Computed values

## molybdenum pentafluoride (C2/m, monoclinic)
r²SCAN+U results
cell volume per atom: 14.6 Å3/atom
lab value: volume = 14.65 Å³/atom (diffraction)

## LaOHSe (P4/nmm)
r²SCAN results
cell volume per atom: 19.5 Å3/atom

## Cu1 Fe2 Li7 O10 (C2/m, monoclinic)
r²SCAN+U results
cell volume per atom: 8.3 Å3/atom

## Sr2NI (R-3m)
r²SCAN results
cell volume per atom: 27.1 Å3/atom
lab value: volume = 26.69 Å³/atom (150 K, diffraction)

## Fe3 Li3 Ni2 O8 (Immm, orthorhombic)
r²SCAN+U results
cell volume per atom: 8.8 Å3/atom

## K1 Sb1 Se3 (P-1, triclinic)
optB86b-vdW results
cell volume per atom: 30.3 Å3/atom

## LiTi5Ga3 (P63/mcm)
r²SCAN results
cell volume per atom: 15.8 Å3/atom

## La1 Ni2 Sn2 (I4/mmm, tetragonal), nonmagnetic calculation
r²SCAN results
cell volume per atom: 20.3 Å3/atom

## Ba4 K2 Nb2 O11 (P1, triclinic)
r²SCAN results
cell volume per atom: 17.3 Å3/atom

## Ag1 N2 O4 Tl1 (P1, triclinic)
r²SCAN results
cell volume per atom: 17.0 Å3/atom

## I1 S1 Tc1 (I-4m2, tetragonal)
r²SCAN+rVV10 results
cell volume per atom: 23.3 Å3/atom

## Pt6BeAl (Fm-3m)
r²SCAN results
cell volume per atom: 14.3 Å3/atom